DFT results

NbSn2Te6 (C2/m, #12)
functional: SevenNet-l3i5 (machine-learned potential)
remark: doubtful: it includes the strain energy of another functional's geometry
E_f: -0.19 eV per atom

CdZnPbSe4 (I-4, #82)
functional: HSE06 hybrid DFT
me*: 0.14 m_e

Ti2Cr2CN3 (Cmm2, #35), [001] axis strained uniaxially by +1%
functional: DFT (PBEsol)
electronic density of states near the Fermi level (within about 0.4 eV): 0.541 states/eV per atom
maximum site-projected spin moment: 1.976 μ_B
E_strain: 1.361 meV atom⁻¹
uniaxial stress (+ tensile, − compressive): 5.081 GPa

TaMoCo5Pt (P4/mmm, #123)
functional: r²SCAN+rVV10
magnetic moment per atom: 0.25 μB/atom

NiCuAl (Imma, #74)
functional: EAM (force field)
Voigt–Reuss–Hill shear modulus: 44.34 GPa
modulus of elasticity (Hill average): 117.8 GPa
Poisson's ratio (Voigt–Reuss–Hill average): 0.329
polycrystalline longitudinal elastic wave velocity vl: 5.385 km s⁻¹
vt (polycrystal): 2.719 km s⁻¹
θD from elastic constants: 378.6 K

BaLaFeSbO6 (Cm, #8)
functional: HSE06 hybrid DFT
maximum site-projected spin moment: 3.670 μ_B

ZrTiS4 (P2/m)
functional: MACE-MPA-0+D3(BJ) (machine-learned potential)
average volume per atom: 20.7 Å^3/atom

In2Ga2AlSb5 (C2, #5)
functional: r2SCAN meta-GGA
hole effective mass mh* harmonically averaged over directions: 0.077 m_e
energy per atom referenced to the I-4m2 atomic arrangement: -1.331 meV atom⁻¹

C4H10N2O4 (P212121), at 8 GPa
functional: r²SCAN+D3(BJ)
maximum first-shell C–neighbour separation r_max: 1.312 Å
relative volume change: -16.62 %

Zn3Sb2 (C2/m, #12), (010) biaxial strain, ε = -1.2%
functional: r2SCAN meta-GGA
electronic density of states near the Fermi level (within about 0.2 eV): 0.031 states/eV per atom
E_strain: 2.395 meV atom⁻¹
direction-averaged in-plane stress σip (positive for tension): -1.090 GPa

Ni7Cd (Fm-3m, #225)
functional: DFT (PBEsol)
magnetic moment per atom: 0.40 μB/atom

tetradymite-type Bi2Se2Te
functional: HSE06+D3
average volume per atom: 30.9 Å^3/atom
observed: volume 29.43 Å³/atom (diffraction)

KBiNb2O6 (I-42m, #121)
functional: LAK
electronic density of states near the Fermi level (within about 0.2 eV): 0.367 states/eV per atom

EuHgPb (P63mc, #186)
functional: PBEsol+U
magnetic moment per atom: 2.35 μB/atom

Ni3AuSn2 (P6/mmm, #191), 33% unlike-species pairs, P6/mmm ordering
functional: MACE-MPA-0 (machine-learned potential)
E − E(P6/mmm order, 67% unlike pairs): -49.88 meV atom⁻¹

Au4Ga4TeSe7 (Pm)
functional: SevenNet-l3i5 (machine-learned potential)
remark: without LO-TO splitting
ω_max(Γ): 246 cm^-1

cinnabar-type HgSe
functional: r²SCAN+D3(BJ)
strong-absorption edge at α = 10 × 10⁴ cm⁻¹: 2.268 eV
589 nm reflectivity: 36.67 %
real refractive index (589 nm): 4.061
imaginary part of the refractive index at 589 nm: 0.186
real refractive index (193 nm): 1.084
imaginary part of the refractive index at 193 nm: 1.739
observed: HgSe (F-43m): refractive index 3.46 (at 589 nm)

ScBiO4 (Cmmm, #65)
functional: HSE06 hybrid DFT
maximum first-shell O–neighbour separation r_max: 2.138 Å

SnPt2S3Se3 (P3m1, #156), (0001) biaxial strain, ε = -0.8%
functional: DD-RSH-CAM+SOC
theoretical bandgap: 1.16 eV

Ta3NbW2Co2 (Pmm2, #25)
functional: r2SCAN meta-GGA
remark: doubtful: a missing or small moment may come from starting with too little spin, or none
crystal density: 15.00 g/cm³
mean NN distance: 2.691 Å
unit-cell parameter a: 3.167 Å
lattice parameter b: 6.389 Å
cell length c: 6.134 Å
Co-site bond length averaged over the 8 nearest neighbours: 2.696 Å

Fe5Ga2Si (I4/mmm, #139), (001) biaxial strain, ε = -0.75%
functional: SevenNet-0 (machine-learned potential)
average volume per atom: 11.7 Å^3/atom

CaAuAs (P-6m2, #187)
functional: PBEsol+D3(BJ)
electronic density of states near the Fermi level (within about 0.2 eV): 0.312 states/eV per atom
Fermi velocity averaged over the Fermi surface: 4.832 10⁵ m/s

HfOs4Zn2Ge (P4/mmm, #123)
functional: r2SCAN meta-GGA
average volume per atom: 14.5 Å^3/atom

V2FePt9 (P4/mmm, #123)
functional: DFT (PBEsol)
remark: without LO-TO splitting
ω_max(Γ): 238 cm^-1